## 2H delafossite CuAlO2
GGA-PBEsol results
volume: 10 Å³ per atom
measured: volume 9.99 Å³/atom (diffraction)

## ordered In0.5Ga0.5Te (space group #187)
vdW-DF-C09 results
volume: 33 Å³ per atom

## ordered Hf0.5Zr0.5 (space group #12)
PET-OMAD-S (machine-learned potential) results
volume: 22 Å³ per atom

## Hg8Se3STe4 (space group P3m1)
PET-OMat-S (machine-learned potential) results
volume: 33 Å³ per atom

## ZrIn2N3 (space group #71)
MACE-MPA-0 (machine-learned potential) results
volume: 13 Å³ per atom

## Ni3Sn-type Mg0.75Cd0.25
CHGNet 0.3.0 (machine-learned potential) results
volume: 22 Å³ per atom

## ordered Zr0.5Hf0.5O2 (space group #65)
GGA-PBE results
volume: 13 Å³ per atom

## Na2LiSn (space group #194)
DFT-LDA results
volume: 25 Å³ per atom

## CdO (space group #216)
GGA-PBE results
volume: 17 Å³ per atom
measured: CdO (Fm-3m): volume 12.95 Å³/atom (diffraction)

## Zr2CN (space group #166)
GGA-PBEsol results
volume: 12 Å³ per atom

## GeSiCSn (space group #156)
SevenNet-0 (machine-learned potential) results
volume: 19 Å³ per atom

## ordered W0.5Mo0.5SSe (space group #6)
rev-vdW-DF2 results
volume: 19 Å³ per atom